Simulation summary

Q: What does r²SCAN give for K2PdO2 [Immm]?
A: The computed Eg (direct) is 1.928 eV.

Task: estimate the DD-r2SCANH result for pyrite-type ZnO2 (under biaxial strain of +0.5% in the (110) plane).
Answer: computed Eg (direct) 5.863 eV

Q: What does HSE give for In2STe2 [Imm2]?
A: The computed Eg (direct) is 1.907 eV.

Task: estimate the DD-r2SCANH result for rhombohedral Al4C3 [R-3m] (under biaxial strain of -0.75% in the (11-20) plane).
Answer: computed Eg (direct) 3.126 eV

Task: estimate the B1WC result for Sr2AgAs [R-3m].
Answer: computed Eg (direct) 1.184 eV

Task: estimate the SCAN+rVV10 result for Li3PS4 [P-43m].
Answer: computed Eg (direct) 3.516 eV

Q: What does TPSSh give for Ca2SnSe2S [Imm2] (under biaxial strain of +2.25% in the (001) plane)?
A: The computed Eg (direct) is 1.926 eV.

Q: What does r²SCAN give for CdAlAsS [R3m] (using the CdGaAsS cell parameters)?
A: The computed Eg (direct) is 1.700 eV.

Q: What does HSE give for CuZn2GaTe4 [I-42m] (-1.6% biaxial strain in the (100) plane)?
A: The computed Eg (direct) is 1.718 eV, the strain energy is 3.230 meV/atom and the mean in-plane stress (negative in compression) is -1.166 GPa.

Task: estimate the evGW0@r2SCAN result for Al2PAs [P21/m] (on the lattice of Ga2PAs).
Answer: computed Eg (direct) 0.933 eV

Task: estimate the GW (G0W0@r2SCAN) result for HgGa2S2Se2 [C2] (under an applied pressure of 3 GPa).
Answer: computed Eg (direct) 2.490 eV

Q: What does r2SCAN+D3(BJ) give for Li2HfCl6 [R-3] (-2% uniaxial strain along [11-20])?
A: The computed Eg (direct) is 4.690 eV.

Task: estimate the DD-PBE0 result for Rb2CuBi [Cmcm].
Answer: computed Eg (direct) 1.389 eV

When LaWN3 (R3c) is measured, the smallest direct gap is 2.2 eV (powder).
Task: estimate the HISS result for LaWN3 [Pmc2_1].
Answer: computed Eg (direct) 2.347 eV

Task: estimate the B1WC result for wurtzite-derived Zn2PN3 (under biaxial strain of -1% in the (010) plane).
Answer: computed Eg (direct) 4.872 eV

Task: estimate the HSE result for SrZnOTe [P6_3mc] (under biaxial strain of +0.75% in the (10-10) plane).
Answer: computed Eg (direct) 2.797 eV

Q: What does HSE give for KRbCa2AsSb [P4mm]?
A: The computed Eg (direct) is 2.041 eV.

Task: estimate the BLYP result for Ba2GeSe4 [Ama2] (under biaxial strain of -0.8% in the (001) plane).
Answer: computed Eg (direct) 2.180 eV

Q: What does mTASK give for KAuCl2 [R-3m]?
A: The computed Eg (direct) is 5.606 eV.

Task: estimate the SG4 result for BeZnSi2Sb3P [P1].
Answer: computed Eg (direct) 0.640 eV

Q: What does HSE give for ScSbO4 [Cmmm] (-1.6% strain applied along the [010] axis)?
A: The computed Eg (direct) is 3.356 eV.

Q: What does TPSSh give for NaLi2AgI4 [I-42m]?
A: The computed Eg (direct) is 4.147 eV.

Task: estimate the PBE0 result for Na2PbSnCl6 [R3] (-1% strain applied along the [0001] axis).
Answer: computed Eg (direct) 5.070 eV

When MgZn3Te4 (alloy, F-43m) is measured, the band gap is 2.4 eV (UV-vis-NIR transmittance).
Task: estimate the HSE result for MgZn3Te4 [P-43m].
Answer: computed Eg (direct) 2.320 eV